First-principles data

compound  space group  case  method  V/N [Å3/atom]  experiment
cubic CaH<sub>2</sub>  Fm-3m  -  r2SCAN meta-GGA  13.2  CaH2 (Pnma): volume = 11.98 Å³/atom (diffraction)
CuMg2InSe4  Cm  -  r2SCAN+rVV10  25.1  -
tetragonal OsIr  P4/mmm  -  r2SCAN meta-GGA  14.1  -
hexagonal BeTe  P6<sub>3</sub>mc  -  r2SCAN+rVV10  22.4  -
Tl4P2O7  C2/c  no spin  r2SCAN meta-GGA  16.9  -
monoclinic Hf<sub>4</sub>TlC<sub>3</sub>Bi  P2<sub>1</sub>/m  -  DFT (PBEsol)  16.6  -
rhombohedral CsSn<sub>7</sub>Se<sub>8</sub>S<sub>6</sub>  R-3  -  r2SCAN+rVV10  29.2  -
orthorhombic Ba<sub>2</sub>Sb<sub>2</sub>O<sub>7</sub>  Imma  -  r2SCAN meta-GGA  14.8  -
Ca3Fe2Si3O12  Ia-3d  -  r2SCAN+U+rVV10  10.9  volume = 10.98 Å³/atom (350 K, diffraction)
triclinic Ga<sub>7</sub>As<sub>3</sub>O<sub>18</sub>  P-1  -  r2SCAN+rVV10  9.6  -
monoclinic B<sub>9</sub>C<sub>2</sub>N<sub>9</sub>  Cm  -  r2SCAN meta-GGA  9.3  -
cubic Na<sub>3</sub>CaOF<sub>3</sub>  Pm-3m  -  r2SCAN meta-GGA  12.7  -
monoclinic Li<sub>2</sub>AgGaSiS<sub>5</sub>  P2<sub>1</sub>  -  HSE06 hybrid DFT  20.4  -
tetragonal NaLiSr<sub>4</sub>Co<sub>16</sub>Al<sub>12</sub>Si<sub>4</sub>  P4/mmm  -  r2SCAN meta-GGA  15.9  -
Cs8(NO2)(N3)7  P42cm  -  r2SCAN meta-GGA  21.6  -
tetragonal Ta<sub>2</sub>Bi  P4/nmm  -  r2SCAN meta-GGA  23.0  -